Calculated properties

With PBEsol, we obtain for AuInSbCl (space group R3m, rhombohedral) (at 1.5 GPa) a cell volume per atom of 24.9 Å³/atom. With TPSS, we obtain for TlSrWNbO6 (space group F-43m, cubic) an electronic DOS in a window of about ±0.2 eV centered on the Fermi energy of 0.247 states/eV per atom. With SevenNet-l3i5 (machine-learned potential), we obtain for CoAl3 (space group Pm-3m, cubic) (ε_[111] = +1.2%, uniaxial) a cell volume per atom of 13.6 Å³/atom. With PW91, we obtain for TaTiCo6 (space group P-6m2, hexagonal) a ΔHf of -0.24 eV per atom. In experiments on RbBr (rocksalt, Fm-3m) at ambient pressure, the band gap is 7.4 eV. Calculations on B1 RbBr (at 4 GPa) with revTPSS yield a calculated minimum direct band gap of 5.154 eV. In experiments on unstrained CuAlO2 (delafossite, R-3m), the highest zone-centre phonon is 767 cm⁻¹ (powder, Raman spectroscopy). With PBEsol, we obtain for 2H-CuAlO2 (space group P6_3/mmc, hexagonal) (ε_[0001] = -3%, uniaxial) (remark: without LO-TO splitting) a highest-frequency Γ mode without LO–TO splitting of 858 cm-1. Experimentally, CrNbO4 (alloy, P42/mnm) has a shear modulus of 100 GPa and a Young's modulus of 253 GPa. With PBE, we obtain for CrNbO4 (space group Cmmm) an electronic DOS in a window of about ±0.2 eV centered on the Fermi energy of 0.158 states/eV per atom, an electron spin polarization in an energy window around EF of 92.75 %, a G_VRH of 100.1 GPa, a Hill-averaged Young's modulus of 258.9 GPa, a largest single-site spin moment (m_max) of 2.326 Bohr magnetons and a Hill-averaged Poisson ratio of 0.293. Calculations on ordered SnS0.5Se1.5 (space group P3m1, trigonal) with r2SCAN+rVV10 yield a calculated energy band gap of 0.78 eV. With r2SCAN, we obtain for Ru2Ni (space group Fm-3m, cubic) (using the Fe2Ni cell parameters) a magnetic moment of 0.00 μ_B/atom. Calculations on Pb2Si3Ge5 (space group I-4m2) with rev-vdW-DF2 yield a cell volume per atom of 26.2 Å³/atom. Calculations on Ba2CaWS6 (space group I4/m) with PBEsol yield a calculated minimum direct band gap of 0.466 eV. With LDA, we obtain for MoPtSeTe3 (space group P3m1, trigonal) an electronic DOS in a window of about ±0.2 eV centered on the Fermi energy of 0.534 states/eV per atom.